Computed values

PBEsol gives rhombohedral KNbO3 (R3m) a VRH shear modulus G of 48.11 GPa, a Young's modulus E in the Hill approximation of 129.0 GPa, a single-crystal elastic constant C11 of 241.2 GPa, a single-crystal elastic constant C12 of 97.21 GPa and a single-crystal elastic constant C13 of 74.68 GPa.
LDA+SOC predicts that Ag₂Sb₂MnSe₆ (C2/m) has a density of electronic states g(E) within roughly 0.4 eV on either side of the Fermi level of 0.394 states/eV per atom, a maximum local spin moment of 3.646 μB and a max. abs. orbital moment on a single atom of 0.037 μB.
RPA@r2SCAN gives ScHI₂ (R3m) (remark: doubtful: it includes the strain energy of another functional's geometry) a formation energy per atom of -1.2 eV atom⁻¹.
PBEsol gives yttrium(III) iodide (P6₃/m) a lowest Γ-point phonon frequency excluding acoustic modes (imaginary reported as negative) of 22.51 1/cm.
HSE06 predicts that Au₂MnSiSe₄ (I-42m) has a maximum local spin moment of 4.452 μB.
r2SCAN gives NbMoO₅ (Pmma) a density of electronic states g(E) within roughly 0.4 eV on either side of the Fermi level of 0.275 states/eV per atom.
MS0 predicts that Cs₂KRbTe₆ (Cm) has an average volume per atom of 44 Å^3/atom.
HSE06 gives RaSnCl₆ (R-3) a single-crystal elastic constant C33 of 60.20 GPa, a single-crystal elastic constant C44 of 12.59 GPa, a Poisson's ratio (Voigt–Reuss–Hill average) of 0.303, a longitudinal acoustic velocity (polycrystalline average) of 2.543 km/s, a S-wave velocity of the polycrystalline material of 1.353 km/s and a θD^el of 147.8 K.
BEEF-vdW predicts that Rh8Fe (I4/mmm) (at 4 GPa) has a net spin moment of 0.2 Bohr magnetons per atom.
r2SCAN gives Ag₉Cu (C2/m) (+2% uniaxial strain along [001]) a density of electronic states g(E) within roughly 0.2 eV on either side of the Fermi level of 0.239 states/eV per atom, a strain-induced change in total energy of 1.352 meV atom⁻¹ and a tension-positive uniaxial stress of 1.141 GPa.
PBEsol gives Cu₂TiSe₂Te (Imm2) (-3% biaxial strain in the (001) plane) a strain-induced change in total energy of 6.755 meV atom⁻¹ and a half-trace of the in-plane stress tensor (compression negative) of -1.451 GPa.
SevenNet-l3i5 (machine-learned potential) gives Ta2WCo5Ni4 (Pmm2) (remark: without LO-TO splitting) a maximum zone-center phonon frequency (no LO-TO splitting) of 266 1/cm.
r2SCAN-L predicts that V₅NiSi₂ (P-4m2) has a density of electronic states g(E) within roughly 0.2 eV on either side of the Fermi level of 1.084 states/eV per atom.
mBEEF predicts that ZrIrGa5 (P4/mmm) has a density of electronic states g(E) within roughly 0.2 eV on either side of the Fermi level of 0.347 states/eV per atom.
HSE06 predicts that Li₂In₂SiS₆ (Cc) has a θD^el of 283.3 K.
rev-vdW-DF2 gives chromium dioxide (R3m) an average volume per atom of 10 Å^3/atom. Experiment gives CrO2 (P42/mnm) a volume of 9.50 Å³/atom (diffraction).